Simulation summary

orthorhombic perovskite SrMoO3 (Imma), -0.75% uniaxial strain along [001] | DFT-LDA (remark: doubtful) | density of states within about 0.2 eV of the Fermi level 0.382 states/eV per atom
Ru8Ga (I4/mmm) | HSE06 hybrid DFT | formation energy 0.01 eV/atom
Ruddlesden-Popper Sr2TiO4 (I4/mmm), +3% shear strain between [110] and [001] | r2SCAN meta-GGA | theoretical smallest direct gap 2.562 eV
HgI (I4/mmm), at 2 GPa | HSE06+D3 | theoretical smallest direct gap 2.500 eV | hole mass (harmonic mean over directions) 0.406 m_e
FeNi (Pm-3m) | vdW-DF-cx | volume 11.1 Å³/atom; vs measured: FeNi (P4/mmm): volume 11.49 Å³/atom (diffraction)
C10H6I6N2O2 (P-1) | GW (G0W0@r2SCAN) | theoretical smallest direct gap 2.848 eV
LiUFe4Sb4 (Cmmm) | HSE06 hybrid DFT | theoretical band gap 0.00 eV
HfCrRuAl (F-43m), +2.4% biaxial strain in the (111) plane | GGA-PBEsol | largest spin moment on one atom 2.801 μB | energy relative to the unstrained cell 18.93 meV/atom | mean in-plane stress, positive in tension 8.203 GPa
hexagonal Gd2O2S (P-3m1), +0.75% biaxial strain in the (11-20) plane | r2SCAN meta-GGA | net magnetic moment 2.80 μB/atom
Co2Ni2IrAl5 (P2/m) | SevenNet-l3i5 (machine-learned potential) | formation energy -0.73 eV/atom
HfTiAg10 (I4/mmm) | GGA-PBEsol | density of states within about 0.4 eV of the Fermi level 0.557 states/eV per atom
MoW2Al6 (C222), at 6 GPa | WC | density of states within about 0.2 eV of the Fermi level 0.691 states/eV per atom
CsGeO6Cl (P312), +0.8% uniaxial strain along [11-20] | GGA-PBEsol | energy relative to the unstrained cell 0.337 meV/atom | uniaxial stress, positive in tension 1.124 GPa
VRe (Imma) | PET-OMat-S (machine-learned potential) | bulk modulus 268 GPa
Y3Pd3Al2Cd (Amm2) | GGA-PBEsol | formation energy -0.84 eV/atom
V2Se (P4/nmm), +1.6% uniaxial strain along [001] | rev-vdW-DF2 | volume 15.9 Å³/atom